First-principles data

crystal, space group, case, theory, remark, result, experimental value
monoclinic ordered In0.75Ga0.25Se, "Cm, #8", under uniaxial strain of +3.6% in the [010] direction, PET-OMat-S+D3(BJ) (machine-learned potential), without LO-TO splitting, highest-frequency Γ mode without LO–TO splitting 246 cm^-1, -
orthorhombic Ti2TaMoSi4, "Pmm2, #25", (001)-plane biaxial strain: +1.5%, DFT (PBE), -, longest Ta–X distance (X = first-shell neighbor) 3.077 Å, -
tetragonal Ba2ZrHfO6, "P4/mmm, #123", -, r2SCAN0, -, calculated band gap 5.98 eV, -
monoclinic ScBiO3, "Cc, #9", (100)-plane biaxial strain: -2.4%, DFT (PBEsol), -, average volume per atom 13.1 Å³/atom, unstrained ScBiO3 (C2): volume 13.73 Å³/atom (diffraction)
NaC, I41/acd, +1.5% biaxial strain in the (001) plane, HSE06@PBE, -, calculated band gap 4.66 eV, -
cubic Al3Pt, "Pm-3m, #221", -, DFT-LDA, -, average volume per atom 14.5 Å³/atom, -
trigonal CaTiO2S, "P3m1, #156", -, MACE-MPA-0 (machine-learned potential), -, "elastic tensor component C44 74.62 GPa; isotropic Poisson ratio (VRH) 0.341; speed of sound (longitudinal, polycrystalline) 6.707 km s⁻¹; polycrystalline transverse sound velocity 3.294 km s⁻¹; Debye characteristic temperature from elastic data 455.1 K", -
monoclinic ordered PbGe0.5Si2.5, "Cm, #8", under uniaxial strain of -2% in the [010] direction, DFT (PBEsol), -, density of states within about 0.2 eV of the Fermi energy 0.091 states/eV per atom; ΔE vs. the undeformed cell 2.781 meV per atom; applied uniaxial stress (σ > 0 for tension) -1.839 GPa, -
Li2NiTiS4, P2/m, +1% uniaxial strain along [001], DFT (PBEsol), -, longest Li–X distance (X = first-shell neighbor) 2.967 Å; average lateral strain -0.225 %, -
Ba3RhSbO7, I4mm, -, optB88-vdW, doubtful, density of states within about 0.4 eV of the Fermi energy 0.302 states/eV per atom, -
trigonal Sn2GePb5, "P3m1, #156", under uniaxial strain of -0.75% in the [0001] direction, PET-OMat-S (machine-learned potential), -, average volume per atom 39.1 Å³/atom, -
rhombohedral ordered In0.6Al0.4As, "R3m, #160", -, GFN1-xTB (tight binding), -, average volume per atom 24.9 Å³/atom, -